{"formula": "orthorhombic BeTl2TiTe4", "sg": "No. 42", "xc": "DFT-PBEsol", "cell volume per atom [A^3/atom]": 28.3}
{"formula": "GeIn2S2Te2", "sg": "Pmm2", "case": "at 0.5 GPa", "xc": "DFT-PBEsol", "cell volume per atom [A^3/atom]": 25.0}
{"formula": "orthorhombic Ag5Cu3", "sg": "No. 38", "case": "ε_[010] = -1.6%, uniaxial", "xc": "EAM (force field)", "cell volume per atom [A^3/atom]": 15.4}
{"formula": "fluorite-type platinum dialuminide", "sg": "No. 225", "xc": "MACE-MPA-0 (machine-learned potential)", "cell volume per atom [A^3/atom]": 17.4, "lab value": "volume 17.20 Å³/atom (diffraction)"}
{"formula": "Ga7AlP2Sb6", "sg": "R3m", "xc": "PET-MAD-S 1.6 (machine-learned potential)", "cell volume per atom [A^3/atom]": 26.7}
{"formula": "orthorhombic TiVO4", "sg": "No. 26", "xc": "DFT-PBEsol", "cell volume per atom [A^3/atom]": 10.9}
{"formula": "hexagonal TaCu3Al2", "sg": "No. 194", "xc": "DFT-PBEsol", "cell volume per atom [A^3/atom]": 13.5}
{"formula": "orthorhombic Co2NiAgAl4", "sg": "No. 25", "xc": "DFT (r2SCAN)", "remark": "doubtful", "cell volume per atom [A^3/atom]": 12.7}
{"formula": "monoclinic CoPdNi2Si4", "sg": "No. 6", "case": "under biaxial strain of -1.5% in the (001) plane", "xc": "MS-B86bl", "cell volume per atom [A^3/atom]": 12.3}
{"formula": "cubic LiScPdGe", "sg": "No. 215", "xc": "DFT (r2SCAN)", "cell volume per atom [A^3/atom]": 16.3}
{"formula": "cubic BeTiIrGa", "sg": "No. 216", "xc": "DFT-PBEsol", "cell volume per atom [A^3/atom]": 13.1}
{"formula": "tetragonal Co2Ag3Al3", "sg": "No. 123", "case": "at p = 7.5 GPa", "xc": "DFT-PBEsol", "cell volume per atom [A^3/atom]": 13.3}
{"formula": "trigonal Nb2VS4Te2", "sg": "No. 156", "xc": "r2SCAN+D3(BJ)", "cell volume per atom [A^3/atom]": 21.8}
{"formula": "tetragonal bilayer strontium ruthenate", "sg": "No. 139", "case": "under biaxial strain of -0.8% in the (001) plane", "xc": "DFT-PBEsol", "remark": "doubtful", "cell volume per atom [A^3/atom]": 12.9, "lab value": "unstrained Sr3Ru2O7 (I4/mmm): volume 12.96 Å³/atom (diffraction)"}
{"formula": "tetragonal Y2S2Te", "sg": "No. 139", "xc": "DFT-PBEsol", "cell volume per atom [A^3/atom]": 26.0}
{"formula": "hexagonal UHg2", "sg": "No. 191", "xc": "DFT (r2SCAN)", "cell volume per atom [A^3/atom]": 23.2, "lab value": "volume 23.00 Å³/atom (diffraction)"}
{"formula": "tetragonal Cd2OSe", "sg": "No. 122", "case": "at p = 4 GPa", "xc": "DFT-PBEsol", "cell volume per atom [A^3/atom]": 20.4}
{"formula": "hexagonal ordered ScAs0.5Sb0.5", "sg": "No. 194", "xc": "DFT (r2SCAN)", "cell volume per atom [A^3/atom]": 23.1}
{"formula": "tetragonal NaLiRaSnSe4", "sg": "No. 82", "case": "under biaxial strain of -1.6% in the (001) plane", "xc": "DFT (r2SCAN)", "cell volume per atom [A^3/atom]": 29.0}
{"formula": "MgGa2GeN4", "sg": "Pmm2", "xc": "DFT (r2SCAN)", "cell volume per atom [A^3/atom]": 11.7}
{"formula": "tetragonal LaPb2TaO6", "sg": "No. 87", "case": "at p = 6 GPa", "xc": "PET-OMAD-S (machine-learned potential)", "cell volume per atom [A^3/atom]": 14.7}
{"formula": "SrLaAg2Si2", "sg": "Pmma", "xc": "DFT-PBEsol", "cell volume per atom [A^3/atom]": 23.5}
{"formula": "monoclinic ordered Hf2.5Ti0.5Rh4In", "sg": "No. 10", "case": "under biaxial strain of -1.2% in the (100) plane", "xc": "DFT (r2SCAN)", "cell volume per atom [A^3/atom]": 16.6}
{"formula": "orthorhombic Ti3TaCo4Cu4", "sg": "No. 25", "xc": "MACE-MPA-0 (machine-learned potential)", "cell volume per atom [A^3/atom]": 12.8}
{"formula": "rhombohedral OsCuO3", "sg": "No. 148", "xc": "DFT-PBEsol", "cell volume per atom [A^3/atom]": 10.3}
{"formula": "monoclinic Sr2CaMgCu4Sb4", "sg": "No. 12", "case": "under biaxial strain of +1% in the (001) plane", "xc": "DFT-PBEsol", "cell volume per atom [A^3/atom]": 23.1}
{"formula": "phenacite-type zinc germanate", "case": "ε_[0001] = -1%, uniaxial", "xc": "r2SCAN+D3(BJ)", "cell volume per atom [A^3/atom]": 13.1, "lab value": "unstrained Zn2GeO4 (R-3): volume 13.41 Å³/atom (diffraction)"}
{"formula": "HfZr3Si2Ge2", "sg": "Pm", "xc": "PET-MAD-S 1.6 (machine-learned potential)", "cell volume per atom [A^3/atom]": 18.1}
{"formula": "orthorhombic CaLaGaSn", "sg": "No. 38", "xc": "hybrid DFT (HSE06)", "cell volume per atom [A^3/atom]": 29.5}
{"formula": "rhombohedral ZnSnSe3", "sg": "No. 148", "xc": "DFT-PBEsol", "cell volume per atom [A^3/atom]": 24.5}
{"formula": "Cs2NiRhS4", "sg": "P2/c", "case": "-2% uniaxial strain along [010]", "xc": "HSE12", "cell volume per atom [A^3/atom]": 22.0}
{"formula": "rhombohedral Al4BN4As", "sg": "No. 160", "case": "at p = 1 GPa", "xc": "DFT (r2SCAN)", "cell volume per atom [A^3/atom]": 11.6}